DFT results

When cubic PdSe₂ (100) (Pa3̄) (thickness t = 9.3 Å) is calculated with PBEsol, the surface energy is 0.35 J/m2.

We ran PBEsol+U on NiHfO3 (R-3) and found that its hole mass (harmonic mean over directions) is 1.519 m_e and its largest spin moment on one atom is 1.801 μB.

We ran LDA on CaF2-type NiSi₂ and found that its density of states within about 0.2 eV of the Fermi level is 0.305 states/eV per atom and its mean Fermi velocity is 6.982 10⁵ m/s.

We ran PBE+D3 on a sheet of Ga2SeS (R3m) (1 layer) (remark: doubtful) and found that its ionization energy is 5.99 eV.

We ran LDA on a neutral O-site vacancy (VO) (next to 2 Ge and 1 Si) in orthorhombic Ge₂O₈SiSn (Cmm2) (24-atom simulation cell, with respect to the elemental phases) (remark: doubtful: it includes the strain energy of another functional's geometry) and found that its defect formation energy is 4.53 eV.

We ran PBEsol on TiPdCdZn (Pmm2) and found that its lattice constant a is 2.992 Å, its lattice constant b is 4.588 Å and its lattice constant c is 4.658 Å.

We ran PBEsol+D3(BJ) on tetragonal BiNaSe₂ (I4₁/amd) (remark: doubtful: it includes the strain energy of another functional's geometry) and found that its energy of formation is -0.71 eV/atom.

We ran PET-MAD-S 1.6 (machine-learned potential) on W at the Ti position (WTi) (site 2 of 2) in rhombohedral HfN₄Ti₃ (R3̄m) (1 in every 12 substituted) and found that its substitution energy is 4.01 eV.

We ran PBE+rVV10L on a two-dimensional structure of NbSe₂TaTe₂ (remark: doubtful) and found that its work function is 5.12 eV.

When Eu at the La position (EuLa) in trigonal La₂O₂Se (P3̄m1) (1 in every 12 substituted) is calculated with PBEsol, the substitution energy is 1.45 eV.

When Cd at the Al position (CdAl) (site 1 of 2) in rhombohedral Al₂GaInP₄ (R3m) (1 in every 8 substituted) is calculated with PBEsol, the lattice constant a is 3.936 Å, the lattice constant c is 38.93 Å, the mean distance from the doped site to its 4 nearest neighbours is 2.490 Å and the change in volume per atom is 1.019 %.

We ran PBEsol on a neutral Sr-site vacancy (VSr) in triclinic Ba₂Si₆Sr (P1̄) (simulation box of 36 atoms) and found that its density of states within about 0.4 eV of the Fermi level is 0.363 states/eV per atom.

When orthorhombic HfN₂Ti₂Zr (Cmmm) is calculated with r²SCAN, the density of states within about 0.4 eV of the Fermi level is 0.461 states/eV per atom.

We ran PBE on rock salt ClNa (110) (Fm3̄m) (thickness t = 6.0 Å) and found that its electron affinity is 2.07 eV. Measurements on ClNa (Fm-3m) find an electron affinity of 0.5 eV (single crystal, from Ag vacuum threshold minus Ag contact barrier, internal photoemission threshold).

We ran PBEsol+D3 on wurtzite AlP (101̄0) (P6₃mc) (thickness t = 10.0 Å) and found that its computed smallest direct gap is 1.883 eV. Measurements on bulk AlP (F-43m) find a smallest direct gap of 3.62 eV (experimental value from Madelung's handbook).

When trigonal Pb₃SeTe₂ (101̄0) (P3̄m1) (thickness t = 15.5 Å) is calculated with LDA, the ionization energy is 4.75 eV.

When monoclinic Br₂CuGaI₂ (C2/m) is calculated with PBE+D3(BJ), the energy of formation is -0.63 eV/atom.

When rhombohedral AlGaNP (112̄0) (R3m) (thickness t = 5.3 Å) is calculated with PBEsol, the computed smallest direct gap is 0.784 eV.

We ran MACE-MPA-0 (machine-learned potential) on tetragonal B₂Fe₂Y (I4/mmm) and found that its volume is 12.4 Å³/atom.

We ran PBE on tetragonal GaSb (I4̄m2) and found that its density of states within about 0.2 eV of the Fermi level is 0.416 states/eV per atom and its mean Fermi velocity is 11.51 10⁵ m/s.

When Zn substituting for Ga (4-fold site) in Ga2Al2N3As (P3m1) (1 in 8) is calculated with PBE, the density of states within about 0.4 eV of the Fermi level is 0.082 states/eV per atom.

We ran r²SCAN on 4H-Ge (P6₃/mmc) and found that its computed widest gap near the Fermi level is 0.243 eV and its computed gap between filled and empty levels is 0.243 eV.

When As at the Te position (AsTe) (next to 6 Ge) in trigonal Ge₂Sc₂Te₅ (P3̄m1) (1 in every 20 substituted) is calculated with LDA (remark: doubtful: it includes the strain energy of another functional's geometry), the substitution energy is 0.38 eV.

We ran PET-OMAD-S (machine-learned potential) on the (100) surface of CuSeS (Pca21) (6.0 Å film) and found that its surface energy is 0.21 J/m2.